{"formula": "Ni5AlAs", "sg": "P4/mmm", "xc": "DFT (PBEsol)", "V/N [Å^3/atom]": 12}
{"formula": "wurtzite cadmium oxide", "xc": "SevenNet-l3i5 (machine-learned potential)", "V/N [Å^3/atom]": 17, "measured": "CdO (Fm-3m): volume = 12.94 Å³/atom (diffraction)"}
{"formula": "Ge1 P1 Pd2 Sr1", "sg": "I4mm", "xc": "DFT (PBEsol)", "V/N [Å^3/atom]": 18}
{"formula": "Cd1 Se3 Te1 Zn3", "sg": "Pm", "xc": "hybrid DFT (HSE06)", "V/N [Å^3/atom]": 26}
{"formula": "SbBr3", "sg": "P-1", "case": "at 3 GPa", "xc": "HSE06+D3(BJ)", "V/N [Å^3/atom]": 29, "measured": "SbBr3 (P212121) at ambient pressure: volume = 34.39 Å³/atom (diffraction)"}
{"formula": "Au1 Ca2 Cu1 Ga1", "sg": "Cm", "xc": "PET-OMat-S (machine-learned potential)", "V/N [Å^3/atom]": 22}
{"formula": "TaNb3V", "sg": "Cm", "xc": "DFT (PBEsol)", "V/N [Å^3/atom]": 17}
{"formula": "germanium disulfide", "sg": "I-42d", "case": "(001)-plane biaxial strain: -1.5%", "xc": "hybrid DFT (HSE06)", "V/N [Å^3/atom]": 24, "measured": "unstrained GeS2 (I-42d): volume = 22.88 Å³/atom (diffraction)"}
{"formula": "Sc2CH2", "sg": "P-3m1", "xc": "r2SCAN+D3(BJ)", "V/N [Å^3/atom]": 11}
{"formula": "HfO2", "sg": "P42/nmc", "case": "+1.2% biaxial strain in the (100) plane", "xc": "DFT (r2SCAN)", "V/N [Å^3/atom]": 11, "measured": "unstrained HfO2 (P21/c): volume = 11.53 Å³/atom (diffraction)"}
{"formula": "Ag2 Si1 Sr1 Te4", "sg": "I222", "xc": "PET-OMat-S (machine-learned potential)", "V/N [Å^3/atom]": 32}
{"formula": "CuSc2O", "sg": "R3m", "case": "+1.5% biaxial strain in the (0001) plane", "xc": "DFT-LDA", "V/N [Å^3/atom]": 14}
{"formula": "Mg2Cd3Te5", "sg": "I-4m2", "case": "+2.4% uniaxial strain along [100]", "xc": "DFT (PBEsol)", "V/N [Å^3/atom]": 34}
{"formula": "Al2 Ga1 La1 Pd1", "sg": "Imm2", "xc": "MACE-MPA-0 (machine-learned potential)", "V/N [Å^3/atom]": 20}
{"formula": "Rh1 Ti2", "sg": "I4/mmm", "case": "(100)-plane biaxial strain: -1%", "xc": "r2SCAN+D3(BJ)-ATM", "V/N [Å^3/atom]": 15}
{"formula": "Ge2 Ru2 Sr1", "sg": "I4/mmm", "xc": "LAK", "V/N [Å^3/atom]": 20}
{"formula": "Sn2 Te1", "sg": "P6_3/mmc", "xc": "r2SCAN-L", "V/N [Å^3/atom]": 31}
{"formula": "In2Al4P3Sb3", "sg": "P3m1", "case": "-2% biaxial strain in the (11-20) plane", "xc": "DFT (r2SCAN)", "V/N [Å^3/atom]": 26}
{"formula": "AuAgCl6", "sg": "P312", "xc": "SevenNet-0 (machine-learned potential)", "V/N [Å^3/atom]": 25}
{"formula": "Ca2 Cu4 S3 Se1", "sg": "Cm", "xc": "DFT (r2SCAN)", "V/N [Å^3/atom]": 18}
{"formula": "Bi1 Br2 I4 K2 Tl1", "sg": "P1", "xc": "DFT (r2SCAN)", "V/N [Å^3/atom]": 45}
{"formula": "In3GaP3As", "sg": "Pm", "case": "at 4 GPa", "xc": "DFT (r2SCAN)", "V/N [Å^3/atom]": 24}
{"formula": "Cs1 H1 Ni1", "sg": "Cmcm", "xc": "DFT (PBEsol)", "V/N [Å^3/atom]": 22}
{"formula": "Co2 Fe1 Si1", "sg": "Fm-3m", "xc": "DFT (PBEsol)", "V/N [Å^3/atom]": 11}
{"formula": "Cs1 Rb1 Te2", "sg": "Pmc2_1", "xc": "SCAN+rVV10", "V/N [Å^3/atom]": 42}
{"formula": "ilmenite-type calcium stannate", "case": "uniaxial [11-20] strain of -2%", "xc": "rigid-ion Morse (force field)", "V/N [Å^3/atom]": 13, "measured": "unstrained CaSnO3 (R-3): volume = 13.29 Å³/atom (diffraction)"}
{"formula": "N4 Sc2 Sn1 Zn1", "sg": "I-4", "xc": "DFT-LDA", "V/N [Å^3/atom]": 14}
{"formula": "Al1 Au1 Ca1", "sg": "P-62m", "xc": "r2SCAN+SOC", "V/N [Å^3/atom]": 21}
{"formula": "Cl1 F3 H2 Na2", "sg": "Pm", "xc": "hybrid DFT (HSE06)", "V/N [Å^3/atom]": 15}
{"formula": "Nb2 Sb1 Ti1", "sg": "Ama2", "xc": "DFT (PBEsol)", "V/N [Å^3/atom]": 18}
{"formula": "vanadium disilicide", "sg": "Cmcm", "xc": "DFT-LDA", "V/N [Å^3/atom]": 13, "measured": "VSi2 (P6422): volume = 12.82 Å³/atom (diffraction)"}
{"formula": "Ag1 Cs2 Nb1 Se4", "sg": "Fddd", "xc": "PET-MAD-S 1.6 (machine-learned potential)", "V/N [Å^3/atom]": 36, "measured": "volume = 34.89 Å³/atom (diffraction)"}